Simulation summary

FeRe3Si4 (R3, rhombohedral) / DFT-PBE / density 11.40 g/cm³ / mean distance to the closest neighbouring atom 2.380 Å / length of lattice vector a 6.708 Å / unit cell dimension c 8.153 Å / ⟨d⟩ from the Re site to its 13 NNs 2.714 Å
PbMgS2 (R3m) / DFT (LDA) / density 4.561 g/cm³ / mean distance to the closest neighbouring atom 2.513 Å / length of lattice vector a 4.028 Å / unit cell dimension c 22.98 Å / ⟨d⟩ from the Mg site to its 4 NNs 2.439 Å
YLuAl2O6 (Pmma) / DFT-PBE / density 6.705 g/cm³ / mean distance to the closest neighbouring atom 1.965 Å / length of lattice vector a 7.490 Å / length of lattice vector b 5.225 Å / unit cell dimension c 5.237 Å / ⟨d⟩ from the Y site to its 5 NNs 2.300 Å
KBiTi2O6 (Pmm2) / DFT-PBEsol / density 5.772 g/cm³ / mean distance to the closest neighbouring atom 1.993 Å / length of lattice vector a 3.814 Å / length of lattice vector b 7.708 Å / unit cell dimension c 4.304 Å / ⟨d⟩ from the Bi site to its 8 NNs 2.505 Å [expt.: K0.5Bi0.5TiO3 (alloy, tetragonal, P4mm): density = 5.77 g/cm³ (ceramic, 298 K, X-ray density, powder XRD Rietveld)]
Sn2SSe3 (P3m1, trigonal) / PBE+D3(BJ) / density 5.679 g/cm³ / mean distance to the closest neighbouring atom 2.683 Å / length of lattice vector a 3.792 Å / unit cell dimension c 11.89 Å / ⟨d⟩ from the Sn site to its 6 NNs 2.690 Å
Co4YLu (F-43m, cubic), uniaxial strain ε = -1% along [110] / DFT-PBE / density 9.236 g/cm³ / mean distance to the closest neighbouring atom 2.640 Å / shortest Y–X distance (X in the first shell) 2.931 Å / longest center-to-vertex distance in the Y coordination polyhedron 3.085 Å / mean transverse strain ε_trans 0.393 %
AlBiLa2O6 (P4/mmm, tetragonal) / DFT-r2SCAN / density 7.177 g/cm³ / mean distance to the closest neighbouring atom 2.122 Å / length of lattice vector a 4.179 Å / unit cell dimension c 8.078 Å / ⟨d⟩ from the Bi site to its 6 NNs 2.152 Å
WAsBr (P-6m2, hexagonal) / rev-vdW-DF2 / density 9.448 g/cm³ / mean distance to the closest neighbouring atom 2.640 Å / length of lattice vector a 3.147 Å / unit cell dimension c 13.88 Å / ⟨d⟩ from the As site to its 3 NNs 2.611 Å
GeZrO4 (P21/m) / DFT-PBE / density 5.261 g/cm³ / mean distance to the closest neighbouring atom 1.857 Å / length of lattice vector a 5.628 Å / length of lattice vector b 3.715 Å / unit cell dimension c 7.042 Å / conventional unit cell angle β 102.3 degrees
rock-salt YAs (Fm-3m) / DFT-PBE / density 5.502 g/cm³ / mean distance to the closest neighbouring atom 2.913 Å / length of lattice vector a 5.826 Å / ⟨d⟩ from the Y site to its 6 NNs 2.913 Å [expt.: density = 5.59 g/cm³ (298 K), a = 5.786 Å (NaCl type)]
Al2Li3As2 (C2/m, monoclinic) / DFT-PBEsol / density 2.647 g/cm³ / mean distance to the closest neighbouring atom 2.520 Å / length of lattice vector a 15.32 Å / length of lattice vector b 3.785 Å / unit cell dimension c 4.972 Å / conventional unit cell angle β 102.2 degrees
AgS4I (I41/a, tetragonal) / DFT-PBEsol / density 3.809 g/cm³ / mean distance to the closest neighbouring atom 2.272 Å / length of lattice vector a 6.039 Å / unit cell dimension c 17.36 Å / ⟨d⟩ from the I site to its 8 NNs 3.373 Å
Hf3Sn3N8 (P-6), at 10 GPa / DFT-PBE / density 7.725 g/cm³ / mean distance to the closest neighbouring atom 2.009 Å / ⟨d⟩ from the Hf site to its 2 NNs 1.995 Å
Hf2S2SeTe (P3m1, trigonal) / rev-vdW-DF2 / density 7.095 g/cm³ / mean distance to the closest neighbouring atom 2.635 Å / length of lattice vector a 3.617 Å / unit cell dimension c 12.97 Å / ⟨d⟩ from the Hf site to its 6 NNs 2.681 Å
CaMg (Pm-3m) / DFT-PBE / density 1.713 g/cm³ / mean distance to the closest neighbouring atom 3.435 Å
SnTiCa2O6 (P4/mmm, tetragonal) / DFT-PBEsol / density 4.666 g/cm³ / mean distance to the closest neighbouring atom 2.091 Å / length of lattice vector a 3.942 Å / unit cell dimension c 7.847 Å / ⟨d⟩ from the Ca site to its 12 NNs 2.784 Å
CdIn2HfO6 (P-6m2) / DFT-PBE / density 7.107 g/cm³ / mean distance to the closest neighbouring atom 2.091 Å / length of lattice vector a 3.565 Å / unit cell dimension c 13.09 Å / ⟨d⟩ from the Cd site to its 5 NNs 2.244 Å
Sc3GaN4 (P-43m, cubic) / DFT-PBE / density 3.876 g/cm³ / mean distance to the closest neighbouring atom 2.056 Å / length of lattice vector a 4.815 Å / ⟨d⟩ from the Sc site to its 4 NNs 2.106 Å
InY6Li (P-6m2) / DFT-PBE / density 4.632 g/cm³ / mean distance to the closest neighbouring atom 3.390 Å / length of lattice vector a 7.014 Å / unit cell dimension c 5.512 Å / ⟨d⟩ from the In site to its 12 NNs 3.449 Å
TiYO3 (Pm-3m, cubic) / DFT-PBE / density 5.228 g/cm³ / mean distance to the closest neighbouring atom 2.104 Å / length of lattice vector a 3.886 Å / ⟨d⟩ from the Ti site to its 6 NNs 1.943 Å
Rb2CdSe2O6 (R-3m) / DFT-r2SCAN / density 4.708 g/cm³ / mean distance to the closest neighbouring atom 1.993 Å / length of lattice vector a 5.770 Å / unit cell dimension c 19.72 Å / ⟨d⟩ from the Rb site to its 9 NNs 3.069 Å [expt.: a = 5.75, c = 19.669 Å (298 K, diffraction)]
SnSi2 (Fm-3m) / DFT-PBE / density 4.106 g/cm³ / mean distance to the closest neighbouring atom 2.843 Å / length of lattice vector a 6.565 Å / minimum pair distance r_min around Sn sites 2.843 Å
FePS3 (C2/m, monoclinic) / rVV10 / density 3.095 g/cm³ / mean distance to the closest neighbouring atom 2.151 Å / length of lattice vector a 5.951 Å / length of lattice vector b 10.34 Å / unit cell dimension c 6.686 Å / conventional unit cell angle β 107.4 degrees [expt.: density = 3.1 g/cm³ (X-ray density, X-ray diffraction), a = 5.947, b = 10.3, c = 6.722 Å (monoclinic C2/m layered, diffraction, on the paper's own axes)]
ZnSc2GeO6 (P-6m2, hexagonal) / DFT-PBEsol / density 4.781 g/cm³ / mean distance to the closest neighbouring atom 1.928 Å / length of lattice vector a 3.358 Å
WSbO5 (Pnma, orthorhombic) / DFT-PBEsol / density 5.476 g/cm³ / mean distance to the closest neighbouring atom 1.910 Å / length of lattice vector a 11.05 Å / length of lattice vector b 5.612 Å / unit cell dimension c 7.538 Å / ⟨d⟩ from the Sb site to its 4 NNs 1.956 Å
HgGaSeTe (P-6m2) / PBE+D3(BJ) / density 6.403 g/cm³ / mean distance to the closest neighbouring atom 2.584 Å / length of lattice vector a 4.288 Å / unit cell dimension c 15.53 Å / ⟨d⟩ from the Hg site to its 4 NNs 2.702 Å
InGe2SbTe5 (P3m1, trigonal) / r2SCAN+rVV10 / density 6.380 g/cm³ / mean distance to the closest neighbouring atom 2.946 Å / length of lattice vector a 4.243 Å / unit cell dimension c 17.03 Å / ⟨d⟩ from the In site to its 6 NNs 3.006 Å [expt.: InGe2SbTe5 (trigonal, P-3m1): density = 6.4356 g/cm³ (X-ray density from lattice parameters)]
Li2HSCl (Imma) / DFT-PBEsol / density 1.476 g/cm³ / mean distance to the closest neighbouring atom 1.963 Å / length of lattice vector a 6.223 Å / length of lattice vector b 10.75 Å / unit cell dimension c 5.542 Å / mean radius of the first coordination shell around the sulfur site 1.350 Å
Hf3Ge (Pm-3n, cubic) / DFT-PBE / density 12.50 g/cm³ / mean distance to the closest neighbouring atom 2.803 Å / length of lattice vector a 5.446 Å / ⟨d⟩ from the Hf site to its 14 NNs 3.164 Å
AgBr (F-43m, cubic), under biaxial strain of +1% in the (001) plane / DFT-PBE / density 4.954 g/cm³ / mean distance to the closest neighbouring atom 2.735 Å / shortest Br–X distance (X in the first shell) 2.735 Å / longest center-to-vertex distance in the Br coordination polyhedron 2.735 Å / out-of-plane strain ε⊥ for the (001) orientation -1.716 % [expt.: unstrained AgBr (Fm-3m): density = 6.47 g/cm³ (single crystal, 293 K)]
SbGaAlP3 (P3m1, trigonal) / DFT-PBEsol / density 3.717 g/cm³ / mean distance to the closest neighbouring atom 2.400 Å / length of lattice vector a 3.855 Å / unit cell dimension c 10.81 Å / ⟨d⟩ from the Sb site to its 4 NNs 2.754 Å
GaScO3 (Cm, monoclinic) / DFT-r2SCAN / density 4.809 g/cm³ / mean distance to the closest neighbouring atom 1.940 Å / length of lattice vector a 11.83 Å / length of lattice vector b 3.094 Å / unit cell dimension c 6.409 Å / conventional unit cell angle β 106.7 degrees